crystal	symmetry	case	method	remark	result	measured
monoclinic NiAg2Cu3	P2/m, #10	-	r2SCAN	-	lattice constant a 4.454 Å; lattice constant b 2.737 Å; lattice constant c 6.553 Å; density 9.741 g/cm³; mean distance to the nearest neighbour 2.527 Å; β of the conventional cell 96.99 °	-
tetragonal Na2MgZnSb2	P-4m2, #115	-	HSE06	-	lattice constant a 4.826 Å; lattice constant c 6.827 Å; density 3.961 g/cm³; mean distance to the nearest neighbour 2.946 Å; mean distance from Sb to its 8 nearest neighbours 2.956 Å	-
tetragonal BeCuAgGeS4	I-4, #82	-	HSE06	-	lattice constant a 5.100 Å; lattice constant c 11.45 Å; density 4.252 g/cm³; mean distance to the nearest neighbour 2.228 Å	-
Pb4SnS4Se	R-3m	-	PBEsol	-	lattice constant a 4.179 Å; lattice constant c 51.18 Å; density 7.431 g/cm³; mean distance to the nearest neighbour 2.940 Å	-
orthorhombic Se	C2221, #20	-	HSE06+D3	-	lattice constant a 5.598 Å; lattice constant b 8.881 Å; lattice constant c 5.066 Å; density 4.166 g/cm³; mean distance to the nearest neighbour 2.273 Å; mean distance from Se to its nearest neighbour 2.273 Å	Se (hexagonal chains, P3121): density 4.81 g/cm³ (298 K)
monoclinic BeZn3Se4	Pm, #6	+1.6% biaxial strain in the (010) plane	r2SCAN	-	lattice constant a 6.535 Å; lattice constant b 3.861 Å; lattice constant c 6.893 Å; density 4.975 g/cm³; mean distance to the nearest neighbour 2.367 Å; shortest distance from Zn to its first shell of neighbours 2.430 Å	-
tetragonal Li2ScGaTe4	I-4, #82	-	r2SCAN	-	lattice constant a 6.438 Å; lattice constant c 12.39 Å; density 4.132 g/cm³; mean distance to the nearest neighbour 2.695 Å	-
monoclinic GaAl3N4	C2/m, #12	-	HSE06	-	lattice constant a 9.564 Å; lattice constant b 2.883 Å; lattice constant c 4.996 Å; density 5.060 g/cm³; mean distance to the nearest neighbour 2.023 Å; β of the conventional cell 100.0 °	-
orthorhombic Nb4Mo3Pt	Pmmm, #47	-	r2SCAN	-	lattice constant a 3.260 Å; lattice constant b 4.555 Å; lattice constant c 8.991 Å; density 10.63 g/cm³; mean distance to the nearest neighbour 2.749 Å; mean distance from Nb to its 8 nearest neighbours 2.789 Å	-
hexagonal YZrCu2Ga2	P-6m2, #187	-	r2SCAN	-	lattice constant a 4.225 Å; lattice constant c 6.953 Å; density 6.900 g/cm³; mean distance to the nearest neighbour 2.612 Å	-
orthorhombic BiAsO4	Pbcn, #60	-	r2SCAN	-	lattice constant a 4.907 Å; lattice constant b 12.15 Å; lattice constant c 5.296 Å; density 7.321 g/cm³; mean distance to the nearest neighbour 1.822 Å; mean distance from Bi to its 8 nearest neighbours 2.484 Å	BiAsO4 (phase not stated): density 7.14 g/cm³
Sc2Te	I4/mmm	-3% biaxial strain in the (001) plane	r2SCAN	-	lattice constant a 3.987 Å; lattice constant c 16.45 Å; density 5.527 g/cm³; mean distance to the nearest neighbour 2.888 Å; shortest distance from Sc to its first shell of neighbours 2.819 Å; longest distance from Sc to its first shell of neighbours 3.008 Å	-
tetragonal LaCoIrGe2	I-4m2, #119	-	r2SCAN	-	lattice constant a 4.110 Å; lattice constant c 10.63 Å; density 9.898 g/cm³; mean distance to the nearest neighbour 2.577 Å	-
ε-Cu3Sn	Pmmn, #59	+0.8% biaxial strain in the (001) plane	r2SCAN	-	lattice constant a 4.315 Å; lattice constant b 5.521 Å; lattice constant c 4.739 Å; density 9.101 g/cm³; mean distance to the nearest neighbour 2.612 Å; shortest distance from Sn to its first shell of neighbours 2.712 Å	Cu3Sn (Pmmn): a = 4.32, b = 5.49, c = 4.74 Å (diffraction, on the paper's own axes); unstrained Cu3Sn (orthorhombic Cu3Ti type, Pmmn): density 8.9 g/cm³
orthorhombic Pb2Sb2O4BrCl	Amm2, #38	-1.6% uniaxial strain along [001]	r2SCAN	-	lattice constant a 5.495 Å; lattice constant b 5.688 Å; lattice constant c 12.41 Å; density 7.165 g/cm³; mean distance to the nearest neighbour 2.404 Å; shortest distance from Cl to its first shell of neighbours 3.155 Å	-
CuAl2-type Ta2Ni	-	-3% biaxial strain in the (001) plane	r2SCAN	-	lattice constant a 6.003 Å; lattice constant c 4.953 Å; density 15.65 g/cm³; mean distance to the nearest neighbour 2.542 Å; shortest distance from Ni to its first shell of neighbours 2.476 Å; longest distance from Ni to its first shell of neighbours 2.575 Å	unstrained Ta2Ni (I4/mcm): a = 6.197, c = 4.86 Å (diffraction)
wolframite-type MgWO4	-	-2% biaxial strain in the (001) plane	HSE06	-	lattice constant a 4.597 Å; lattice constant b 5.571 Å; lattice constant c 4.985 Å; density 7.080 g/cm³; mean distance to the nearest neighbour 1.860 Å; shortest distance from O to its first shell of neighbours 1.776 Å	MgWO4 (P2/c): a = 4.686, b = 5.674, c = 4.927 Å (powder XRD, on the paper's own axes); unstrained MgWO4 (monoclinic, P2/c): density 6.8 g/cm³
orthorhombic VCr3B2	Fmm2, #42	+1.6% uniaxial strain along [001]	r2SCAN	-	lattice constant a 4.264 Å; lattice constant b 7.312 Å; lattice constant c 7.392 Å; density 6.587 g/cm³; mean distance to the nearest neighbour 2.180 Å; shortest distance from B to its first shell of neighbours 2.132 Å	-
hexagonal FeGe	P6/mmm, #191	-	r2SCAN	-	lattice constant a 4.986 Å; lattice constant c 4.111 Å; density 7.231 g/cm³; mean distance to the nearest neighbour 2.498 Å; shortest distance from Fe to its first shell of neighbours 2.493 Å; longest distance from Fe to its first shell of neighbours 2.509 Å	a = 4.998, c = 4.051 Å (single crystal, 293 K, single-crystal X-ray diffraction)
Nb2PdSi2	Immm	-0.75% uniaxial strain along [100]	r2SCAN	-	lattice constant a 3.741 Å; lattice constant b 5.239 Å; lattice constant c 7.739 Å; density 7.627 g/cm³; mean distance to the nearest neighbour 2.481 Å; shortest distance from Nb to its first shell of neighbours 2.687 Å	-
Sr3Ca3GeO8	C2/m	-1.5% biaxial strain in the (001) plane	r2SCAN	-	lattice constant a 9.556 Å; lattice constant b 9.575 Å; lattice constant c 6.792 Å; density 4.301 g/cm³; mean distance to the nearest neighbour 2.192 Å; shortest distance from Ca to its first shell of neighbours 2.336 Å	-
hexagonal MoO3	P63, #173	-	r2SCAN	-	lattice constant a 4.936 Å; lattice constant c 4.629 Å; density 4.894 g/cm³; mean distance to the nearest neighbour 1.758 Å; shortest distance from Mo to its first shell of neighbours 1.758 Å; longest distance from Mo to its first shell of neighbours 1.758 Å	MoO3 (orthorhombic, Pnma): density 4.71 g/cm³
hexagonal Y2ScGa6	P6/mmm, #191	-	r2SCAN	-	lattice constant a 7.184 Å; lattice constant c 4.048 Å; density 5.885 g/cm³; mean distance to the nearest neighbour 2.631 Å	-
MgPd5	Cmmm	+2.4% biaxial strain in the (001) plane	r2SCAN	-	lattice constant a 3.953 Å; lattice constant b 12.15 Å; lattice constant c 3.804 Å; density 10.11 g/cm³; mean distance to the nearest neighbour 2.743 Å; shortest distance from Pd to its first shell of neighbours 2.743 Å	-
rhombohedral RuAlCl6	R-3m, #166	-1% uniaxial strain along [0001]	r2SCAN+rVV10	not the ground state	lattice constant a 11.93 Å; lattice constant c 5.851 Å; density 2.355 g/cm³; mean distance to the nearest neighbour 2.328 Å; shortest distance from Cl to its first shell of neighbours 2.324 Å; longest distance from Cl to its first shell of neighbours 2.357 Å	-
tetragonal AgInGa4S4Se4	P-42m, #111	-	HSE06	-	lattice constant a 5.388 Å; lattice constant c 11.82 Å; density 4.574 g/cm³; mean distance to the nearest neighbour 2.401 Å; mean distance from S to its 3 nearest neighbours 2.411 Å	-
Ba2Ag2S2Se	C2/m	+3% biaxial strain in the (001) plane	HSE06	-	lattice constant a 15.53 Å; lattice constant b 4.588 Å; lattice constant c 6.220 Å; density 4.944 g/cm³; mean distance to the nearest neighbour 2.759 Å; shortest distance from Ba to its first shell of neighbours 3.112 Å	-
cubic InTe	Fm-3m, #225	-	r2SCAN	-	lattice constant a 6.232 Å; density 6.654 g/cm³; mean distance to the nearest neighbour 3.116 Å	a = 6.154 Å; InTe (tetragonal, I4/mcm): density 6.29 g/cm³
monoclinic HfZrS3Se	Pm, #6	-1% uniaxial strain along [001]	HSE06+D3	-	lattice constant a 6.120 Å; lattice constant b 3.677 Å; lattice constant c 6.282 Å; density 5.225 g/cm³; mean distance to the nearest neighbour 2.552 Å; shortest distance from S to its first shell of neighbours 2.522 Å	-
orthorhombic ZrRh	Cmcm, #63	-	r2SCAN	-	lattice constant a 3.218 Å; lattice constant b 10.05 Å; lattice constant c 4.454 Å; density 8.951 g/cm³; mean distance to the nearest neighbour 2.674 Å	-
trigonal Ti2PtAl3	P3m1, #156	-	r2SCAN	-	lattice constant a 2.922 Å; lattice constant c 13.12 Å; density 6.362 g/cm³; mean distance to the nearest neighbour 2.705 Å	-
CaSnO3	Cmcm	-1% uniaxial strain along [100]	r2SCAN	-	lattice constant a 3.093 Å; lattice constant b 10.38 Å; lattice constant c 7.540 Å; density 5.677 g/cm³; mean distance to the nearest neighbour 2.121 Å; shortest distance from Sn to its first shell of neighbours 2.051 Å	unstrained CaSnO3 (perovskite type, Pnma): density 5.572 g/cm³ (X-ray cell volume)